crystal  symmetry  system  functional  calculated smallest valence-to-conduction band gap at the same k-point [eV]  experiment
barium titanium tin oxide (Ba2TiSnO6)  #123  -  optB86b-vdW  2.005  -
lead mercury sulfide (Pb4HgS5)  #119  -  PBE0  2.255  -
barium aluminum tin oxide (BaAl2SnO6)  #155  at 7.5 GPa  DFT-PBE  0.431  -
anatase TiO2  #141  (001)-plane biaxial strain: +2.4%  GFN1-xTB (tight binding)  1.698  unstrained TiO2 (anatase, I41/amd): smallest direct gap 3.98 eV (experiment quoted from earlier work)
CO2  #227  -  DFT-HSE06  6.618  -
rock-salt MgS  -  -  RPBE  3.932  -
AlB2N3  #8  -  GW (G₀W₀@PBE)  4.988  -
zinc-blende AlP  -  lattice fixed to that of GaP  GW (G₀W₀@LDA)  4.367  unstrained AlP (zincblende, F-43m): smallest direct gap 3.62 eV (300 K, excitonic gap, photoluminescence)